Zr₂VC₂N (I4/mmm, #139) / DFT-PBEsol / volume 11 A^3/atom
PbBrI (P2₁/m, #11), under biaxial strain of +1% in the (100) plane / TASK / theoretical band-gap energy 3.9 eV
KCu₄P₃ (R3̄m, #166) / hybrid DFT (HSE06) / formation energy per atom -0.1 eV per atom
Ti₂N (P3̄m1, #164) / DFT (r2SCAN) / volume 12 A^3/atom [measured: Ti2N (I41/amd): volume 12.58 Å³/atom (diffraction)]